| compound | space group | system | method | computed smallest direct gap [eV] | experimental value |
|---|---|---|---|---|---|
| ordered Si0.5Ge2.5N4 | Pm | -0.8% biaxial strain in the (001) plane | r2SCAN meta-GGA | 3.087 | - |
| AlN | P63/mmc | - | MS2 | 2.902 | AlN (F-43m): smallest direct gap 5.93 eV (film, spectroscopic ellipsometry) |
| Al1 In1 O3 | R3c | - | GGA-PBE | 2.279 | - |
| F2 Sn1 | P4_12_12 | +1.6% uniaxial strain along [100] | HSE06 hybrid DFT | 4.959 | - |
| Pb3CdSe4 | C2/m | -1.5% biaxial strain in the (100) plane | PBE0@PBE | 1.759 | - |
| HfO2 | P42/nmc | - | HSE06@PBE | 6.548 | HfO2 (phase not stated): smallest direct gap 5.9 eV |
| As1 In3 P2 | Imm2 | - | r2SCANh+D4 | 1.210 | - |
| N1 Nb1 | I4_1md | +1% biaxial strain in the (100) plane | GGA-PBEsol | 0.584 | - |